DFT results

1. ZnAl2S4 (P1): DFT (r2SCAN) E_f -1.1 eV per atom
2. BaRh2Ge2As4 (C2/m): the learned potential PET-MAD, at its own relaxed structure and not DFT's V0 (MLIP-relaxed structure) 22.65 Å^3/atom, formation energy ΔEf with structures relaxed and evaluated by a machine-learned interatomic potential -0.364 eV per atom, MLIP energy above competing phases (MLIP-relaxed structures) 295 meV/atom
3. K2NiF4-type Ca2SiO4: DD-RSH-CAM calculated DD-RSH-CAM minimum direct gap minus fundamental gap 0.81 eV
4. Nb2V10Au3Hg (Pmmm): DFT (r2SCAN) net magnetization 0.0 μB/atom
5. ScTaO3S (P21/c): r2SCAN+rVV10 volume 12 Å^3/atom
6. anti-Ruddlesden-Popper Ba4Sb2O (I4/mmm): diffusion Monte Carlo on cohesion (with LDA's fixed nodes, against r2SCAN) DMC correction to E_coh -0.17 eV per atom
7. SnGeC (P-3): DFT (r2SCAN) volume 22 Å^3/atom
8. CuGa3O6 (P21/m): DFT (r2SCAN) theoretical density 5.88 g/cc, energy relative to competing phases 41 meV/atom, energy of cohesion 4.63 eV per atom
9. TiMn3RuP4 (C2/m): r2SCAN+rVV10 net magnetization 0.4 μB/atom
10. MnP (P63/mmc): DFT (r2SCAN) net magnetization 0.0 μB/atom; vs expt.: MnP (Pnma): saturation moment per atom 0.6 μB
11. MoNi4P (C2/m): DFT (r2SCAN) E_f -0.2 eV per atom
12. ThMn4Al8 (I4/mmm): DFT (r2SCAN) net magnetization 0.0 μB/atom
13. MnFeXeF8 (P2/m): r2SCAN+rVV10 volume 17 Å^3/atom
14. Ca21Bi8Br18 (Fm-3m), (110) surface: DFT (r2SCAN) specific surface energy 0.4 J m⁻²
15. MgB2C2 (Pnnm): DFT (r2SCAN) modulus of rigidity (G) 190 GPa, Young's modulus 451 GPa
16. La3Sc2AlO9 (C2/c): SCAN calculated bandgap 4.7 eV
17. NiRh4Bi5 (Cmcm): r2SCAN+rVV10 theoretical density 12.05 g/cc, energy relative to competing phases 80 meV/atom, energy of cohesion 4.20 eV per atom, density of states at the Fermi level 0.67 per eV per atom
18. PrZn3WN5 (P21): DFT (r2SCAN) (remark: 4f levels left out) calculated bandgap 1.9 eV
19. TiIn2C (Pmmn): DFT (r2SCAN) net magnetization 0.0 μB/atom
20. BaNiFe10TcO19 (P63mc): DFT (r2SCAN) max. atomic moment 3.81 Bohr magnetons, saturation magnetization 0.64 T, lowest energy among non-FM spin configurations, referenced to FM -326 meV per magnetic atom
21. In2SiS5 (Cmc21): r2SCAN+rVV10 volume 24 Å^3/atom
22. NiRuSbO6 (Cmmm): r2SCAN+U theoretical density 6.41 g/cc, energy relative to competing phases 25 meV/atom
23. LiBeSb (F-43m): DFT (r2SCAN) bulk modulus 53 GPa
24. As2TeSeS (Cc): optB86b-vdW volume 29 Å^3/atom
25. Ruddlesden–Popper Sr3V2O7: a test of r2SCAN+U's magnetic order (no splitting calculated) (remark: not an altermagnet) average altermagnetic splitting ⟨ΔE⟩ from HSE06 0.000 eV
26. Al3Si (Pmma): DFT (r2SCAN) theoretical density 2.66 g/cc, energy relative to competing phases 26 meV/atom, energy of cohesion 3.83 eV per atom, density of states at the Fermi level 0.27 per eV per atom
27. FeVO4 (Cc): r2SCAN+U max. atomic moment 3.89 Bohr magnetons, saturation magnetization 0.00 T, lowest energy among non-FM spin configurations, referenced to FM -110 meV per magnetic atom; vs expt.: FeVO4 (P-1): ordered moment 4.51 μB (for Fe, the largest of three sites, along the ellipse's major axis, at 2 K, by neutron diffraction)
28. Mg3TiSe5 (C2/c): r2SCAN+rVV10 theoretical density 4.45 g/cc, energy relative to competing phases 69 meV/atom, energy of cohesion 4.00 eV per atom
29. Li4Ba2Fe2Al2As5P (Pmm2), double counting: fixed, bands: r2scan, kelvin: 600: r2SCAN+DMFT at 600 K with a fixed double counting DMFT magnetic-ion character of the band-edge states (lesser of the two edge values, 0 if there is no gap or a broad band defines it) 0.00 %
30. NaTi3RuV2O14 (Cm): r2SCAN+U calculated minimum vertical gap between the valence and conduction bands 0.33 eV
31. CdTe (Pnnm): HSE06+D3 calculated minimum vertical gap between the valence and conduction bands 1.63 eV, calculated Eg^SOC 1.41 eV, theoretical density 6.17 g/cc, energy relative to competing phases 40 meV/atom; vs expt.: CdTe (F-43m): band gap 1.51 eV (single crystal, 300 K, optical absorption), density 5.86 g/cm³ (300 K); CdTe (zincblende, F-43m): band gap 1.4 eV
32. SnNb2Se4 (P-3m1): r2SCAN+rVV10 volume 22 Å^3/atom